Simulation summary

formula & space group & case & measured & functional & remark & result \\
\hline
LuScB2S6 & R-3 & Pb substituting for Lu, 1 in 4 & - & DFT-r2SCAN & doubtful & M$_{tot}$ per cell 0.497 μB; highest spin magnetic moment among all atomic sites 0.057 μB \\
orthorhombic SnO (tin(II) oxide) & Pmn2$_{1}$ & - & SnO (P4/nmm): formation enthalpy -285.8 kJ/mol, or -1.481 eV/atom (298 K, Barin thermochemical tables) & DFT (LDA) & doubtful: it includes the strain energy of another functional's geometry & enthalpy of formation -1.42 eV/atom \\
trigonal AlGaP$_{2}$ & P3m1 & neutral Ga-site vacancy (site 2 of 2), simulation box of 32 atoms & - & DFT-PBE & - & average outward movement of the atoms coordinating the defect site -0.029 angstrom; max. displacement of host atoms 0.048 angstrom \\
trigonal MgZnSSe & P3m1 & - & - & DFT-PBE & - & lattice parameter along the a axis 4.033 angstrom; c lattice constant 6.642 angstrom; mass per unit volume 3.562 g/cm3; average nearest-neighbour interatomic distance 2.454 angstrom; average distance from Mg to its 4 nearest neighbors 2.514 angstrom \\
Li9BiSb2 & Immm & - & - & DFT-PBEsol & - & enthalpy of formation -0.62 eV/atom \\
triclinic Ti$_{2}$SnGeO$_{8}$ & P-1 & - & - & DFT-PBEsol & - & hole effective mass m$_{h}$* harmonically averaged over directions 1.865 m_e; G$_{H}$ 107.5 GPa; Hill Young's modulus E$_{H}$ 277.1 GPa; highest Γ-point phonon frequency of the simulation cell 776.9 cm⁻¹; ν (Hill average) 0.288; aggregate compressional wave velocity V$_{P}$ 8.162 km s⁻¹ \\
monoclinic InAlPAs & C2 & - & - & HSE06@PBE & - & calculated band-gap energy 1.98 eV \\
(11-20) trigonal ScGaN$_{2}$ surface & P3m1 & 8.4 Å thick layer & - & DFT (LDA) & doubtful: it includes the strain energy of another functional's geometry & surface energy per unit area 1.67 J/m^2 \\
monoclinic PbSiSn$_{2}$ & Cm & - & - & DFT-PBEsol & - & average distance from Si to its 4 nearest neighbors 2.652 angstrom; average distance from Pb to its 4 nearest neighbors 2.820 angstrom \\
hexagonal LiAg$_{3}$ & P6$_{3}$/mmc & Cu-on-Li substitution, 25% Cu doping & - & DFT-PBEsol & doubtful & N(E) within ~0.4 eV of E$_{F}$ 0.289 states/eV per atom \\
NbMo2CrN4 & P-6m2 & Fe substituting for Cr, 1 in 4 & - & DFT-PBE & - & N(E) within ~0.4 eV of E$_{F}$ 0.405 states/eV per atom; spin polarisation of the electronic states near the Fermi level 10.94 %; M$_{tot}$ per cell 4.59 μB; highest spin magnetic moment among all atomic sites 2.962 μB \\
(1 1 0) tetragonal FeCo$_{2}$Pd surface & P4mm & 5.6 Å thick layer & - & EAM (force field) & - & surface energy per unit area 1.84 J/m^2 \\
ScGaZnO4 & R3m & - & - & DFT-r2SCAN & - & V/N 11.3 Å^3/atom \\
tetragonal lanthanum carbide & I4/mmm & Y-on-La substitution, 1 in every 8 substituted & - & DFT-PBEsol & - & energy of substitution -0.04 eV \\
monoclinic SnGe$_{5}$Si$_{2}$ & Cm & In-on-Ge substitution (site 2 of 3), 20% In doping & - & DFT-PBE & - & lattice parameter along the a axis 8.246 angstrom; unit-cell parameter b 8.406 angstrom; c lattice constant 7.166 angstrom; doped-site bond distance d$_{avg}$, averaged over the 4 nearest neighbours 2.681 angstrom; atomic volume change ΔΩ/Ω$_{0}$ 5.624 % \\
rhombohedral GeTiO$_{3}$ & R-3 & 2D form, thickness 1 layer & - & DFT (LDA) & doubtful: it includes the strain energy of another functional's geometry & enthalpy of formation -2.53 eV/atom \\